{"compound": "monoclinic C31H19N3", "space_group": "#9", "system": "under 4.5 GPa", "method": "rVV10", "cell volume per atom [Å³/atom]": 8, "observed": "C31H19N3 (Cc) at ambient pressure: volume 10.31 Å³/atom (102 K, diffraction)"}
{"compound": "SiGe8C", "space_group": "R3m", "method": "MACE-MPA-0 (machine-learned potential)", "cell volume per atom [Å³/atom]": 21}
{"compound": "monoclinic intermetallic Co2Sn3", "space_group": "#12", "method": "DFT (PBEsol)", "cell volume per atom [Å³/atom]": 19}
{"compound": "orthorhombic Cu2CdGeTe4", "space_group": "#40", "method": "r2SCAN meta-GGA", "cell volume per atom [Å³/atom]": 29}
{"compound": "cubic AuCuSb (gold copper antimonide)", "space_group": "#198", "method": "PET-MAD-S 1.6 (machine-learned potential)", "cell volume per atom [Å³/atom]": 19}
{"compound": "tetragonal RuSi2 (ruthenium silicide)", "space_group": "#123", "method": "MACE-MPA-0 (machine-learned potential)", "cell volume per atom [Å³/atom]": 14}
{"compound": "rhombohedral Sr3Al2O6 (strontium aluminum oxide)", "space_group": "#167", "method": "r2SCAN meta-GGA", "cell volume per atom [Å³/atom]": 15}
{"compound": "Pb3CdSe4", "space_group": "P4/mmm", "method": "r2SCAN-L", "cell volume per atom [Å³/atom]": 28}
{"compound": "hexagonal intermetallic TiCo7", "space_group": "#187", "method": "PET-OMat-S (machine-learned potential)", "cell volume per atom [Å³/atom]": 11}
{"compound": "LaNa3Te3", "space_group": "R-3", "method": "r2SCAN meta-GGA", "cell volume per atom [Å³/atom]": 36}
{"compound": "monoclinic YCuSe2 (yttrium copper selenide)", "space_group": "#12", "method": "DFT (PBEsol)", "cell volume per atom [Å³/atom]": 22}
{"compound": "hexagonal Pd2Si (palladium silicide)", "space_group": "#189", "system": "under biaxial strain of -2% in the (11-20) plane", "method": "DFT (PBEsol)", "cell volume per atom [Å³/atom]": 14, "observed": "unstrained Pd2Si (P-62m): volume 13.94 Å³/atom (diffraction)"}
{"compound": "USiS", "space_group": "P4/nmm", "system": "+1.6% biaxial strain in the (001) plane", "method": "DFT (PBEsol)", "cell volume per atom [Å³/atom]": 18, "observed": "unstrained USiS (P4/nmm): volume 19.59 Å³/atom (diffraction)"}
{"compound": "triclinic C15H30InN3O3S3", "space_group": "#2", "method": "PET-MAD-S 1.6+D3(BJ) (machine-learned potential)", "cell volume per atom [Å³/atom]": 10}
{"compound": "cubic intermetallic NbRuFeIn", "space_group": "#216", "method": "HSE06 hybrid DFT", "cell volume per atom [Å³/atom]": 15}
{"compound": "tetragonal Mg2SiO4", "space_group": "#122", "method": "r2SCAN meta-GGA", "cell volume per atom [Å³/atom]": 11, "observed": "Mg2SiO4 (Pnma): volume 10.34 Å³/atom (diffraction)"}
{"compound": "orthorhombic intermetallic Hg2Pt2Ga", "space_group": "#71", "method": "PET-MAD-S 1.6 (machine-learned potential)", "cell volume per atom [Å³/atom]": 19}
{"compound": "Sb3Te4", "space_group": "P63/m", "method": "HSEsol", "cell volume per atom [Å³/atom]": 32}
{"compound": "hexagonal intermetallic Y3Pt2Ni3", "space_group": "#189", "method": "BEEF-vdW", "cell volume per atom [Å³/atom]": 19}
{"compound": "orthorhombic Cr4Cu2CN", "space_group": "#25", "system": "under uniaxial strain of +0.75% in the [001] direction", "method": "DFT (PBEsol)", "remark": "doubtful", "cell volume per atom [Å³/atom]": 10}
{"compound": "rhombohedral Hf2BiAs (hafnium bismuth arsenide)", "space_group": "#166", "method": "HSE06 hybrid DFT", "cell volume per atom [Å³/atom]": 23}
{"compound": "C4H5N3Se", "space_group": "P-1", "method": "r2SCAN+D3(BJ)", "cell volume per atom [Å³/atom]": 11}
{"compound": "trigonal intermetallic Fe2Ni", "space_group": "#164", "system": "under biaxial strain of -1% in the (11-20) plane", "method": "PET-OMat-S (machine-learned potential)", "cell volume per atom [Å³/atom]": 11}
{"compound": "orthorhombic intermetallic Ta3W2Mo3", "space_group": "#47", "system": "under biaxial strain of -1% in the (001) plane", "method": "rev-vdW-DF2", "cell volume per atom [Å³/atom]": 16}
{"compound": "monoclinic Sb2Ga2SSe5", "space_group": "#8", "system": "under uniaxial strain of -1.5% in the [001] direction", "method": "r2SCAN+D3(BJ)", "cell volume per atom [Å³/atom]": 24}
{"compound": "Ti5C2N3", "space_group": "Immm", "method": "r2SCAN meta-GGA", "cell volume per atom [Å³/atom]": 10}
{"compound": "CF2OS", "space_group": "P21/c", "system": "-2.25% biaxial strain in the (010) plane", "method": "r2SCAN+rVV10", "cell volume per atom [Å³/atom]": 14}
{"compound": "tetragonal La2Ru2PbSi (lanthanum ruthenium lead silicide)", "space_group": "#99", "method": "DFT (PBEsol)", "cell volume per atom [Å³/atom]": 23}
{"compound": "trigonal intermetallic In6Ag2Ga", "space_group": "#164", "method": "SOGGA", "cell volume per atom [Å³/atom]": 23}
{"compound": "tetragonal CaYSe2 (calcium yttrium selenide)", "space_group": "#123", "method": "r2SCAN meta-GGA", "cell volume per atom [Å³/atom]": 25}
{"compound": "CdZnTe2", "space_group": "Pna21", "system": "-2.4% uniaxial strain along [001]", "method": "bond-order (force field)", "cell volume per atom [Å³/atom]": 30}
{"compound": "rutile MoO2", "space_group": "P42/mnm", "method": "r2SCAN meta-GGA", "cell volume per atom [Å³/atom]": 11, "observed": "volume 11.02 Å³/atom (diffraction)"}